Computed values

rVV10 run on C20H14N2O8 (space group P-1), at 8 GPa (remark: doubtful: the cell isn't fully relaxed) finished: volume = 7.7 Å3/atom; vs measured: C20H14N2O8 (P-1) at ambient pressure: volume 9.84 Å³/atom (296 K, diffraction)
SCAN0 run on cubic sodium niobate, under 4 GPa pressure finished: calculated E_g^dir = 5.008 eV; vs measured: NaNbO3 (Pbcm) at ambient pressure: smallest direct gap 4.45 eV (295 K, spectroscopic ellipsometry)
r²SCAN run on NbRu2Co (space group Pmm2) finished: volume = 13.6 Å3/atom
HSE run on Ti2AlRuN4 (space group P-6m2) finished: calculated VBM–CBM gap = 0.00 eV
GGA-PBEsol run on Al7PN2Sb4 (space group R3m) finished: formation energy = -0.08 eV/atom
PET-OMat-S (machine-learned potential) run on LiLuO2 (space group I41/amd), under biaxial strain of -0.75% in the (110) plane finished: volume = 11.8 Å3/atom
vdW-DF2 run on A15 Nb3Si finished: reflectance at 589 nm = 58.46 %, 589 nm refractive index = 3.747, extinction coefficient at 589 nm = 3.681, 193 nm refractive index = 1.921, extinction coefficient at 193 nm = 2.712
GGA-PBEsol run on CdLaAu2Zn2 (space group P-3m1) (remark: doubtful: it relaxed to a cell whose proportions differ from the given one's by over 8%) finished: calculated VBM–CBM gap = 0.00 eV